Bi2O3 in R-3c, #167 by HSE06 → calculated bandgap energy 3.41 eV [experiment: Bi2O3 (α): band gap 2.85 eV (indirect)]
Sn4S3SeTe4 in P3m1, #156 by LDA → electronic DOS in a window of about ±0.4 eV centered on the Fermi energy 0.481 states/eV per atom
CaPtSiGe2 in I4mm, #107 by PET-OMat-S (machine-learned potential) → average volume per atom 19.5 Å³/atom
ZrSnS2Se2 in Imm2 by PBEsol → E_form -0.87 eV atom⁻¹
MnO in P63mc, #186, keeping the CdO lattice by HSE06 → calculated bandgap energy 0.70 eV [experiment: unstrained MnO (Fm-3m): band gap 3.7 eV]
ordered NbAs0.75P0.25 in C2, #5 by PBEsol → average volume per atom 16.7 Å³/atom
K4IClBr2 in I-4, +1.5% biaxial strain in the (001) plane by PBEsol → static ε_r 3.6
β-FeB in Pnma by r2SCAN+rVV10 → average volume per atom 8.1 Å³/atom [experiment: volume 8.23 Å³/atom (300 K, diffraction)]
LaCuSeTe in R-3m, #166 by PBEsol → CBM effective mass 0.29 m₀
NbPt2 in Immm, #71, +3% uniaxial deformation along [010], cell otherwise fixed by HISS → electronic DOS in a window of about ±0.2 eV centered on the Fermi energy 0.399 states/eV per atom, mean Fermi speed 8.262 10⁵ m/s, total energy per atom referenced to zero strain 17.23 meV atom⁻¹, uniaxial stress (tension positive) 11.61 GPa
TeSe2 in C2, -3% uniaxial strain along [010] by optB88-vdW (remark: doubtful: it relaxed to a cell whose proportions differ from the given one's by over 8%) → calculated bandgap energy 0.30 eV
SrPtAl in P-62m by PET-OMAD-S (machine-learned potential) → average volume per atom 21.1 Å³/atom
Al3Ge in Fm-3m, #225 by HSE03 (remark: doubtful: the k-mesh, or the interpolation on it, may be too coarse) → electronic DOS in a window of about ±0.2 eV centered on the Fermi energy 0.383 states/eV per atom, mean Fermi speed 11.55 10⁵ m/s
MgYRh4 in F-43m, #216 by PET-OMAD-S (machine-learned potential) → average volume per atom 16.4 Å³/atom
SrCaAu2Zn in Imm2 by HSE06 (remark: without LO-TO splitting) → top zone-centre optical mode 154 1/cm
YSc4AlN6 in P-3m1, #164 by r2SCAN0 → calculated E_g (direct) 3.067 eV